the study of a defect (r2SCAN+rVV10, against HSE06's band edges) predicts that a hydrogen interstitial (H(i)) in tetragonal Be3ZnTe4 (#121) has a ΔHf of the defect at EF = E_VBM + Eg/2 in its most favorable growth limit of 1.66 eV. HSE06 with spin-orbit coupling gives γ-InSe a calculated band-gap energy of 1.1 eV. Experiment gives it a band gap of 1.35 eV (at an unstated temperature, from exciton peaks in transmission). r2SCAN predicts that the orthorhombic VNd7O4Se8(010) surface (#55) has a specific surface energy of 0.7 J/m^2. r2SCAN gives rhombohedral BiGd3O6 (#166) a heat of formation of -3.0 eV/atom. r2SCAN+rVV10 predicts that monoclinic ZrHfInLiS6 (#15) has a V/N of 21 Å³/atom. r2SCAN predicts that V6WRu (P4/mmm) (remark: the magnetic order is undecided) has a maximum on-site magnetic moment of 0.41 μ_B, a μ_0M_s of 0.00 T, an absolute value of the spin polarization at EF of 0.00 % and an energetic preference for ferromagnetism over the lowest-lying alternative ordering of -2 meV per magnetic atom. r2SCAN predicts that the rhombohedral Ag5Sb4O12(02-21) surface (#160) (remark: perhaps lowered by a distortion) has a specific surface energy of 0.8 J/m^2. HSE06, as a correction to r2SCAN+rVV10 predicts that the (001) surface of CrSiTeO8 (P21/c) (remark: the crystal distorts in a learned potential) has an IP (HSE06) of 9.82 eV and a HSE06 electron affinity of the most stable surface of 6.20 eV.